Simulation summary

Task: estimate the MACE-MPA-0 (machine-learned potential) result for rhombohedral gallia (R3m).
Answer: volume 11 Å^3/atom
In the lab, Ga2O3 (C2/m) shows a volume of 10.44 Å³/atom (273 K, diffraction).

Q: What does PET-OMAD-S (machine-learned potential) give for orthorhombic Hg$_{2}$Cd$_{2}$STe$_{3}$ (Pmm2)?
A: The volume is 32 Å^3/atom.

Task: estimate the DFT-PBEsol result for wurtzite indium(III) antimonide.
Answer: volume 35 Å^3/atom
Experimentally, InSb (F-43m) has a volume of 33.85 Å³/atom (diffraction).

Task: estimate the HISS result for SnGe12Si3 (P3m1).
Answer: volume 23 Å^3/atom

Q: What does MACE-MPA-0 (machine-learned potential) give for triclinic V$_{5}$NbHf$_{2}$S$_{12}$ (P1) (+2.4% biaxial strain parallel to (001))?
A: The volume is 20 Å^3/atom.

Q: What does TM give for magnesium metasilicate post-perovskite?
A: The volume is 8 Å^3/atom.
Measurements on MgSiO3 (Pbca) find a volume of 10.41 Å³/atom (diffraction).

Q: What does PET-OMat-S (machine-learned potential) give for rhombohedral LiLuSTe (R$\bar{3}$m)?
A: The volume is 24 Å^3/atom.

Q: What does HISS give for tetragonal Zn$_{2}$La$_{3}$Ba (P4mm)?
A: The volume is 35 Å^3/atom.

Q: What does GFN1-xTB (tight binding) give for trigonal In$_{4}$P$_{2}$AsSb (P3m1)?
A: The volume is 29 Å^3/atom.

Q: What does PET-OMAD-S (machine-learned potential) give for HfTaTi2N4 (I4/mmm)?
A: The volume is 10 Å^3/atom.

Q: What does r2SCAN-L give for tetragonal GaAgScLi (I$\bar{4}$m2)?
A: The volume is 17 Å^3/atom.

Q: What does DFT (r2SCAN) give for Pb4SnS4Se (R-3m)?
A: The volume is 27 Å^3/atom.